PET-OMat-S (machine-learned potential) gives InAl3P4 (Amm2) a cell volume per atom of 22 A^3/atom.
Experimentally, C28H12F4N4O2S2 (P-1) at ambient pressure has a volume of 11.58 Å³/atom (298 K, diffraction). PET-MAD-S 1.6+D3(BJ) (machine-learned potential) gives C$_{28}$H$_{12}$F$_{4}$N$_{4}$O$_{2}$S$_{2}$ (P-1) (at 2 gigapascals) a cell volume per atom of 10 A^3/atom.
r²SCAN predicts that CoNiAl$_{2}$ (Pmma) ((010) in-plane biaxial strain of +1%) has a longest center-to-vertex distance in the Co coordination polyhedron of 2.470 Å and an out-of-plane strain ε$_{⊥}$ for the (010) orientation of -0.973 %.
SOGGA11 gives PdFe$_{2}$Te$_{4}$ (C2/m) (all spins aligned parallel) a net spin moment of 0.3 μB per atom.
PBEsol predicts that La$_{4}$SnPbGe$_{4}$ (P4/m) has a formation energy per atom of -0.8 eV/atom.
r²SCAN gives Cs$_{3}$RbSn$_{4}$Bi$_{4}$ (Cm) (-4.5% uniaxial deformation along [001]) an E$_{strained}$ − E$_{unstrained}$ of 7.987 meV atom⁻¹ and a stress along the uniaxial loading direction (positive for tension) of -1.246 GPa.
r²SCAN predicts that HfZr2Rh3 (Immm) has a cell volume per atom of 18 A^3/atom.
r²SCAN predicts that Ca$_{2}$BiI (P4/mmm) (P2/m-type order, 67% pairs of dissimilar atoms) has a DOS within ~0.4 eV of E$_{F}$ of 0.083 states/eV per atom and a total-energy difference E − E(ordered R-3m) of 62.13 meV atom⁻¹.
PBEsol+SOC gives K$_{3}$CeSb$_{2}$S$_{8}$ (P2$_{1}$/c) a net spin moment of 0.1 μB per atom.
PBEsol gives Mg2Cd2S3Se (R3m) a lowest zone-centre optic mode frequency (negative when imaginary) of 36.64 1/cm, a photon energy at which the absorption coefficient reaches 10 μm⁻¹ of 3.166 eV, a reflectance (589 nm) of 19.51 %, a n at 589 nm of 2.555, an extinction coefficient k at 589 nm of 0.242 and a n at 193 nm of 2.298.
PET-OMat-S (machine-learned potential) predicts that In$_{3}$Ga$_{2}$P$_{2}$Bi$_{3}$ (R3m) has a bulk modulus B$_{0}$ of 38 GPa.
PBEsol gives In$_{2}$PSb (P3m1) a bulk modulus B$_{0}$ of 51 GPa.